Simulation summary

formula, space group, case, functional, remark, result, experiment
Ca2ZrTiO6, P4/mmm, -, WC, doubtful: it includes the strain energy of another functional's geometry, heat of formation -3.18 eV per atom, -
ZrGeSiN4, Pm, -, DFT-PBEsol, -, mean distance d_avg of the 4 nearest atoms from the Zr site 2.024 angstrom, -
CdMn3Te4, P-3m1, +1% uniaxial strain along [11-20], SevenNet-0 (machine-learned potential), not the ground state, strain energy 0.270 meV/atom; applied uniaxial stress (σ > 0 for tension) 0.358 GPa, -
NbSiC2, P3m1, biaxially strained by -1.6% in the (0001) plane, DFT-PBE, -, electronic DOS in a window of about ±0.2 eV centered on the Fermi energy 0.278 states/eV per atom; strain energy 7.547 meV/atom; average in-plane stress (σ_xx + σ_yy)/2 (tensile > 0) -6.046 GPa, -
PbBeS2, P-6m2, -, DFT (LDA), -, harmonic mean of the directional hole effective masses 1.125 m_e, -
MoAsF, R3m, [1-100] axis strained uniaxially by +1.5%, DFT (r2SCAN), doubtful, harmonic mean of the directional hole effective masses 1.530 m_e, -
tetragonal lead titanate, P4mm, -, DFT-PBE, -, calculated E_g 1.58 eV, -
barium diselenide, I4/mmm, -, MACE-MPA-0+D3(BJ) (machine-learned potential), -, mean atomic volume 33.9 Å^3/atom, BaSe2 (C2/c): volume 33.10 Å³/atom (diffraction)
SrLa2Cu2O6, I4/mmm, -, revTPSS, -, electronic DOS in a window of about ±0.4 eV centered on the Fermi energy 0.159 states/eV per atom, -
SnGeSi4, P3m1, -, DFT (r2SCAN), -, lowest optical-branch frequency at the BZ center (negative for an imaginary mode) 63.36 cm^-1, -
Ti3Pd5, P4/mmm, -, PET-OMat-S (machine-learned potential), -, mean atomic volume 15.7 Å^3/atom, -
HfTiW4, F-43m, -, DFT-PBE, -, mean atomic volume 17.9 Å^3/atom, -